DFT results

Q: What does GGA-PBEsol give for Mn [#213]?
A: The cell volume per atom is 10.5 Å^3/atom.
When Mn (I-43m) is measured, the volume is 12.20 Å³/atom (diffraction).

Task: estimate the GGA-PBEsol result for MnAu2 [I4/mmm].
Answer: cell volume per atom 16.2 Å^3/atom

Task: estimate the DFT-LDA result for t-Te.
Answer: cell volume per atom 32.1 Å^3/atom
In the lab, it shows a volume of 34.00 Å³/atom (diffraction).

Q: What does MACE-MPA-0 (machine-learned potential) give for Rb<sub>2</sub>CuSbCl<sub>6</sub> [#164] (under 6 GPa pressure)?
A: The cell volume per atom is 23.8 Å^3/atom.

Q: What does GGA-PBE give for indium gallium aluminum selenide (In<sub>2</sub>GaAlSe<sub>6</sub>) [#146]?
A: The cell volume per atom is 24.1 Å^3/atom.

Q: What does PET-OMat-S (machine-learned potential) give for SnSi<sub>7</sub>Ge<sub>8</sub> [#115] (under 2 GPa pressure)?
A: The cell volume per atom is 22.2 Å^3/atom.

Task: estimate the GGA-PBEsol result for FeNiBAs [#6] (under 6 GPa pressure).
Answer: cell volume per atom 10.6 Å^3/atom

Task: estimate the PBE+D3(BJ) result for ReSn3S4Se4 [P3m1] (at 4 GPa).
Answer: cell volume per atom 20.4 Å^3/atom

Q: What does SevenNet-0 (machine-learned potential) give for AlH<sub>2</sub>F [#123]?
A: The cell volume per atom is 11.0 Å^3/atom.

Task: estimate the GGA-PBE result for C<sub>3</sub>Si<sub>5</sub> [#156].
Answer: cell volume per atom 11.8 Å^3/atom

Task: estimate the GGA-PBEsol result for intermetallic Zr<sub>2</sub>V<sub>2</sub>WRe [#12].
Answer: cell volume per atom 16.8 Å^3/atom

Q: What does r²SCAN+rVV10+SOC give for LiAsF<sub>6</sub> [#148]?
A: The cell volume per atom is 12.4 Å^3/atom.